DFT results

formula	space group	system	method	remark	result	expt.
Pd7CuP2	I4/mmm	(100) surface, 7.8 Å film	r2SCAN+SOC	-	workfunction 4.7 eV	-
V4Ni2P3	Amm2	(010) surface, 10.5 Å film	HISS	-	near-Fermi-level density of states (DOS, window half-width ≈ 0.2 eV) 0.396 states/eV per atom	-
Pd2Te3	R-3	-	rev-vdW-DF2	-	near-Fermi-level density of states (DOS, window half-width ≈ 0.4 eV) 0.517 states/eV per atom	-
InSbF6	C2/m	Ti substituting for In, 1 in 4	r2SCAN+rVV10	doubtful: the cells may differ in a second way, such as a distortion that only some of them made, so their differences needn't come from the stated change	energy of substitution -3.7 eV	-
Cs2RbAsF6	Fm-3m	-	r2SCAN	-	cell length a 9.431 angstrom	-
PtPdSn4	P4/mmm	neutral vacant tin site, 24-atom cell, from the pure elements	MACE-MPA-0 (machine-learned potential)	-	formation energy E_f 0.9 eV	-
Bi2Sb4STe8	Cm	-	r2SCAN+rVV10	-	formation energy per atom -0.2 eV/atom	-
NbMo2Pt4Al4	Cm	-	r2SCAN	-	cell length a 9.265 angstrom; lattice parameter b 3.875 angstrom; lattice constant c 9.511 angstrom	-
Rb2Cd5As4	Cmcm	neutral vacant cadmium site (site 1 of 3), 44-atom cell, from the pure elements	OFR2	doubtful: it includes the strain energy of another functional's geometry	formation energy E_f 1.6 eV	-
ScPd5Al4	P4/mmm	-	r2SCAN	-	near-Fermi-level density of states (DOS, window half-width ≈ 0.4 eV) 0.410 states/eV per atom	-
(100)-oriented Ca2CuFeO3S surface	P4/nmm	9.4 Å film	HISS	doubtful: this k-mesh is coarse for a metal	workfunction 4.1 eV	-
(101)-oriented Cs2PoCl2Br4 surface	I4/mmm	12.5 Å film	r2SCAN+SOC	-	ionization potential 6.5 eV	-
AlBiS2	R-3m	(11-20) surface, 10.5 Å film	mBEEF	doubtful: it includes the strain energy of another functional's geometry	E_surf 0.4 J m-2	-
wurtzite InAs	P63mc	Lu substituting for In, 1 in 18	CAM-B3LYP	-	calculated widest band gap in the vicinity of the Fermi level 2.700 eV; calculated HOMO-LUMO gap 2.700 eV	InAs (wurtzite, P63mc): band gap 0.48 eV (nanostructure, 10 K, polarized photocurrent spectroscopy)
ZrSnS2Se2	C2/m	antimony at the tin position, 1 in 6	rVV10	-	near-Fermi-level density of states (DOS, window half-width ≈ 0.4 eV) 0.342 states/eV per atom	-
SrCuZn	P-62m	-	WC	-	near-Fermi-level density of states (DOS, window half-width ≈ 0.4 eV) 0.579 states/eV per atom	-
MgRh2Zn2	-	(100) slab, about 14 Å thick (on the ordered crystal's own axes), with In for the outermost Zn	PBEsol	-	workfunction 4.2 eV	-
alpha-Rb2Te	Pnma	(010) surface, 11.0 Å film	PBEsol	-	ionization potential 3.3 eV	Rb2Te (phase not stated): ionisation energy 3.7 eV (photoemission threshold)
VP4	-	(001) film, about 8 Å thick, with Sb for the outermost P	BLYP	doubtful: this method may have relaxed the cell to another structure than the given one	workfunction 4.2 eV	-
TiAgIn	-	(11-20) slab, about 9 Å thick, with Hg for the outermost Ag	HSE12s	-	near-Fermi-level density of states (DOS, window half-width ≈ 0.2 eV) 0.702 states/eV per atom	-
Ge2N2O	Cm	As substituting for Ge, 1 in 12	DD-r2SCANH	-	calculated HOMO-LUMO gap 2.753 eV; total magnetic moment per cell 1 μ_B; maximum local spin moment 0.249 μ_B	-
Zr2Zn3	P4/mbm	neutral Zn vacancy (4-fold site), 30-atom cell	LDA	-	near-Fermi-level density of states (DOS, window half-width ≈ 0.4 eV) 0.581 states/eV per atom	-
Cd4BeSTe4	Cm	-	HSE06	-	volume 31 A^3/atom	-
MgHgS2	Pna21	(100) surface, 10.6 Å film	HSE06	-	E_surf 0.4 J m-2	-
(010)-oriented LiMgCl2Br surface	P2_1/m	5.6 Å film	PBEsol	-	electron affinity (EA) 2.6 eV	-
In7GaS8	Cm	-	rev-vdW-DF2	-	density ρ 4.542 g cm⁻³; nearest-neighbor distance averaged over all atoms 2.505 angstrom; cell length a 32.73 angstrom; lattice parameter b 3.855 angstrom; lattice constant c 6.688 angstrom; conventional-cell β 101.8 degrees	-
Ni3ZnAl2	P4/mmm	-	LDA	-	calculated bandgap energy 0.0 eV	-
Ca2AlGeAs	P-1	Si substituting for As, 1 in 6	r2SCAN	-	energy of substitution 2.7 eV	-
RuB	I41md	(110) surface, 4.0 Å film	HSE06	-	electron affinity (EA) 4.9 eV	-
Hf4GaSnN2	P-6m2	Ta substituting for Hf (site 2 of 2), 1 in 16	r2SCAN	-	energy of substitution 1.1 eV	-
Pd2Au2Al	I4/mmm	-	PBEsol	-	formation energy per atom -0.5 eV/atom	-
VSe2H	R3m	-	r2SCAN+D3(BJ)	-	volume 15 A^3/atom	-